crystal  space group  system  theory  V/N [Å³/atom]  measured
Rb2NiF5  P4/mmm  spins alternating (110) planes  DFT (PBEsol)  17.7  -
La$_{3}$Te$_{4}$  R-3m  -  r²SCAN+rVV10  37.8  La3Te4 (I-43d): volume 31.88 Å³/atom (diffraction)
MnCu3Te4  P-43m  -  PET-OMat-S (machine-learned potential)  26.0  -
NiCoVSi$_{3}$  R3m  -  r2SCAN meta-GGA  13.0  -